{"compound": "NiSr2Ge", "space_group": "R3m", "method": "MACE-MPA-0 (machine-learned potential)", "volume [A^3/atom]": 31.0}
{"compound": "cobalt sulphate (CoSO4)", "space_group": "Pnma", "system": "neutral vacant O site (1-fold site), 48-site supercell", "method": "PBEsol", "remark": "not the ground state", "net spin magnetisation per cell [μB]": 24, "largest single-site spin moment (m_max) [μB]": 2.540}
{"compound": "NiCoFe2Ge8", "space_group": "Immm", "method": "PBEsol", "compression modulus [GPa]": 121}
{"compound": "GaScY", "space_group": "P4/nmm", "system": "(100)-oriented surface, 6.4-Å-thick slab", "method": "r2SCAN", "D(E) averaged from about 0.2 eV below to about 0.2 eV above EF [states/eV per atom]": 1.310}
{"compound": "2H-copper(I) aluminate", "method": "PET-OMAD-S (machine-learned potential)", "volume [A^3/atom]": 9.9, "measured": "volume = 9.99 Å³/atom (diffraction)"}
{"compound": "CdCs3Cl5", "space_group": "I4/mcm", "method": "r2SCAN", "lattice parameter along the a axis [Å]": 9.211, "unit cell dimension c [Å]": 15.35}
{"compound": "InAu2Sb", "space_group": "R-3m", "method": "r2SCAN", "formation energy from the elements [eV per atom]": -0.10}
{"compound": "Ga2PdLaSi", "space_group": "Imm2", "system": "(100)-oriented surface, 12.5-Å-thick slab", "method": "HSE06", "computed bandgap [eV]": 0.00}
{"compound": "CdHgGeTe4", "space_group": "C2", "method": "r2SCAN+rVV10", "remark": "doubtful: it includes the strain energy of another functional's geometry", "ΔH_mix relative to Hg2GeTe4 (I-42m) and Cd2GeTe4 (I-42m) [meV per atom]": 1.208}
{"compound": "vanadium(II) oxide (VO)", "space_group": "R-3m", "system": "(11-20)-oriented surface, 6.6-Å-thick slab", "method": "HSE06", "magnetic moment per atom [μB/atom]": 1.50}
{"compound": "Ga3AlNP3", "space_group": "P3m1", "system": "neutral Ga-on-Al antisite, 32-atom cell, from the pure elements", "method": "BEEF-vdW", "remark": "doubtful: it includes the strain energy of another functional's geometry", "E_f [eV]": 0.46}
{"compound": "La6SbTe3S2", "space_group": "C2/m", "system": "(010)-oriented surface, 19.6-Å-thick slab", "method": "r2SCAN", "D(E) averaged from about 0.2 eV below to about 0.2 eV above EF [states/eV per atom]": 0.568}